CaSbNO2 (Ima2) was studied in DFT (r2SCAN), where its atomic volume equals 12.4 Å3/atom. Within optB86b-vdW, Zn5S2SeTe2 (R3m) (remark: doubtful: it includes the strain energy of another functional's geometry) is found to have a formation energy of -0.60 eV per atom. Within DFT (r2SCAN), Ta2V3Cr (R-3m) (lattice parameters set to Zr2V3Cr values) is found to have a min. optical phonon freq. at Γ (imag. as negative) of 130.7 1/cm. MnInAl2 (I4/mmm) was studied in hybrid DFT (HSE06), where its min. optical phonon freq. at Γ (imag. as negative) equals 100.3 1/cm. Within DFT (r2SCAN), SrLaAg2Ge2 (P-3m1) is found to have a cell parameter a of 4.491 Å, a lattice parameter c of 8.587 Å, a crystal density of 6.503 g/cc and a mean nearest-neighbor separation of 2.838 Å. Within DFT (r2SCAN), zincblende gallium antimonide (F-43m) (shear strain of +4.5% between the [110] and [001] directions) (remark: without LO-TO splitting) is found to have a highest phonon wavenumber at q = 0 (without LO–TO splitting) of 228 1/cm. In experiments on GaSb (F-43m), the highest zone-centre phonon is 226 cm⁻¹ (by Raman scattering, on a bulk sample). germanium tetrafluoride (GeF4) (I-43m) was studied in HSE06+BSE, where its binding energy E_bind of the lowest momentum-direct exciton equals 3.802 eV, its lowest bright exciton energy equals 5.413 eV and its n_BSE(589 nm) equals 1.416. Within DFT (r2SCAN), MgGa2HfO6 (R3) (+1.2% uniaxial strain along [11-20]) is found to have an energy difference ΔE with respect to the unstrained lattice of 1.106 meV/atom and a uniaxial normal stress (compression negative) of 2.837 GPa. Sn3Ge8Si (P3m1) (shear strain of +2.25% between the [11-20] and [0001] directions) was studied in PET-MAD-S 1.6 (machine-learned potential), where its energy difference ΔE with respect to the unstrained lattice equals 1.096 meV/atom and its stress in shear equals 0.616 GPa. Within r2SCAN+D3(BJ), barium pyrovanadate (Ba2V2O7) (C2/m) is found to have a formation energy of -2.99 eV per atom. 2H-zinc sulphide (-4.5% [1-100] uniaxial strain, lateral dimensions fixed) was studied in M05-2X, where its calculated Eg^dir equals 5.885 eV. As measured, unstrained ZnS (2H, P63mc) has a band gap of 3.91 eV (2 K, gap at Gamma). MgAgInSn (P3m1) was studied in hybrid DFT (HSE06), where its formation energy equals -0.02 eV per atom. NaAuBaSe2 (P2/c) was studied in DFT-PBEsol, where its formation energy equals -1.17 eV per atom. Within DFT-PBEsol, SrMgO2 (I4_1/amd) is found to have an atomic volume of 13.4 Å3/atom. In2Ga2S3Te (Cm) was studied in rVV10, where its bulk modulus equals 30 GPa. Within hybrid DFT (HSE06), CuAlSnS4 (I-4) is found to have a min. optical phonon freq. at Γ (imag. as negative) of 82.51 1/cm. Hf2Pb (I4/mcm) was studied in MS-B86bl, where its N(E) within ~0.4 eV of EF equals 0.448 states/eV per atom. Within MACE-MPA-0 (machine-learned potential), NbNiCo4 (F-43m) is found to have a min. optical phonon freq. at Γ (imag. as negative) of 84.88 1/cm. Within hybrid DFT (HSE06), Ga3As3Te4Se2 (P-1) is found to have a formation energy of -0.05 eV per atom. Within DFT-PBEsol, CsC2O2 (C2/m) (+2.4% uniaxial deformation along [010]) is found to have an atomic volume of 18.8 Å3/atom. sulfur (S) (C222_1) was studied in r2SCAN+D3(BJ), where its atomic volume equals 24.8 Å3/atom. Measurements on S (Fddd) find a volume of 25.52 Å³/atom (diffraction). RbY2InS4 (P-6m2) was studied in TASK, where its calculated Eg^dir equals 3.401 eV. RuSF (P3m1) was studied in optB86b-vdW, where its N(E) within ~0.2 eV of EF equals 0.886 states/eV per atom, its avg. Fermi velocity vF equals 1.419 10⁵ m/s, its spin polarisation of the electronic states near the Fermi level equals -34.66 % and its maximum spin magnetic moment on a single atom equals 0.360 μ_B. Within DFT (LDA), chalcopyrite MgSiN2 (I-42d) (+3% biaxial strain in the (001) plane, other dimensions held) is found to have a calculated Eg^dir of 3.554 eV. In the lab, MgSiN2 (Pna21) shows a smallest direct gap of 6.35 eV (film, optical transmittance).